First-principles data

HSE predicts that Ag1 Cd1 Cs1 O2 in No. 12 has a density of 6.067 g cm⁻³, an average nearest-neighbour interatomic distance of 2.248 angstrom, a unit cell dimension a of 13.92 angstrom, a lattice constant b of 3.808 angstrom, a unit-cell edge length c of 9.504 angstrom and an interaxial angle β in the conventional cell of 123.1 degrees. HSEsol gives SrPtSiGe2 in Fmm2 an atomic volume of 19.2 Å³/atom. r2SCAN+D3(BJ)-ATM+SOC predicts that Mo4 W5 in No. 139 has a theoretical energy band gap of 0.00 eV. GGA-PBEsol gives yttrium disilicide in No. 191 (sheared by +3.6% between the [0001] and [1-100] axes) an electronic density of states near the Fermi level (within about 0.2 eV) of 0.574 states/eV per atom, a Fermi velocity averaged over the Fermi surface of 6.979 10⁵ m/s, a ΔE vs. the undeformed cell of 3.653 meV per atom and a shear stress τ of 1.841 GPa. PET-OMAD-S (machine-learned potential) gives Ag2 Mg2 P4 Sr3 in No. 164 (biaxial ε∥ = -2%, (10-10) plane) (remark: without LO-TO splitting) a top zone-centre optical mode of 333 cm⁻¹. LDA gives As2 Ga6 P3 Sb1 in No. 25 (remark: doubtful: it includes the strain energy of another functional's geometry) a ΔHf of -0.30 eV per atom. r²SCAN predicts that Si11 Sn1 in No. 115 has a lowest optical-branch frequency at the BZ center (negative for an imaginary mode) of 71.09 cm⁻¹, a mean κ_lat (T = 300 K) of 52.74 W/mK, a lattice thermal conductivity perpendicular to the c axis at 300 K of 66.18 W/mK, a c-axis lattice thermal conductivity at 300 K of 25.86 W/mK and a directionally averaged lattice thermal conductivity at 300 K without isotope scattering of 57.09 W/mK. LAK predicts that Be1 Na1 P1 in No. 129 has an electron effective mass of 0.50 mₑ. GGA-PBEsol predicts that δ-tungsten mononitride in No. 187 has an atomic volume of 10.1 Å³/atom. In experiments on WN (P-6m2), the volume is 10.23 Å³/atom (diffraction). GGA-PBEsol gives Au5 La1 Zn1 in No. 119 an electronic density of states near the Fermi level (within about 0.2 eV) of 0.408 states/eV per atom. HSE predicts that Be1 Li2 S4 Sn1 in No. 82 has a theoretical lowest direct band-gap energy E_dir of 3.697 eV. GGA-PBEsol gives In1 Pt2 Si1 Sr2 in No. 99 an atomic volume of 24.4 Å³/atom.